We ran r²SCAN+D3(BJ)-ATM on ScAl₂F₉ [P3̄m1, No. 164] and found that its volume is 13.0 Å³/atom.
We ran r²SCAN on ordered Rb₀.₈Na₀.₂H [R3̄m, No. 166] and found that its volume is 24.2 Å³/atom.
We ran PET-OMat-S (machine-learned potential) on Ca2Zn3CdGa2Al2 [C2] and found that its volume is 20.4 Å³/atom.
We ran PET-OMAD-S (machine-learned potential) on In2Ga4Sb5P [Cm] and found that its volume is 28.8 Å³/atom.
We ran PET-OMAD-S (machine-learned potential) on SrMg₂Ag₄ [I4/mmm, No. 139] and found that its volume is 20.6 Å³/atom.
When rock-salt ZnO [Fm3̄m, No. 225] (+1% uniaxial strain along [001]) is calculated with r²SCAN50, the volume is 9.4 Å³/atom. In the lab, unstrained ZnO (P63mc) shows a volume of 11.90 Å³/atom (293 K, diffraction).
When AlYZn4 [P6/mmm] is calculated with HISS, the volume is 17.7 Å³/atom.
When KCaI2Br [P1] is calculated with PET-MAD-S 1.6+D3(BJ) (machine-learned potential), the volume is 41.0 Å³/atom.